{"compound": "tetragonal strontium hafnium selenide", "space_group": "#99", "method": "PBEsol", "volume [Å³ per atom]": 28.0}
{"compound": "CoCuAl2", "space_group": "P-6m2", "method": "PET-OMat-S (machine-learned potential)", "volume [Å³ per atom]": 12.9}
{"compound": "tetragonal Sr2TiSnO6", "space_group": "#123", "system": "at 16 gigapascals", "method": "CHGNet 0.3.0+D3(BJ) (machine-learned potential)", "volume [Å³ per atom]": 11.8}
{"compound": "breithauptite (nickel antimonide)", "system": "uniaxially strained by +2% along [0001]", "method": "LAK", "volume [Å³ per atom]": 18.3, "experiment": "unstrained NiSb (P63/mmc): volume = 17.22 Å³/atom (diffraction)"}
{"compound": "baddeleyite-type titanium dioxide", "method": "PBEsol", "volume [Å³ per atom]": 9.6, "experiment": "volume = 8.68 Å³/atom (diffraction)"}
{"compound": "monoclinic In2PAs", "space_group": "#8", "system": "-0.8% biaxial strain parallel to (001)", "method": "CHGNet 0.3.0 (machine-learned potential)", "volume [Å³ per atom]": 27.9}
{"compound": "tetragonal HfZr2TiSe8", "space_group": "#115", "method": "SevenNet-0 (machine-learned potential)", "volume [Å³ per atom]": 23.2}
{"compound": "Sr2V3Ir", "space_group": "P63/mmc", "method": "PBE", "volume [Å³ per atom]": 23.6}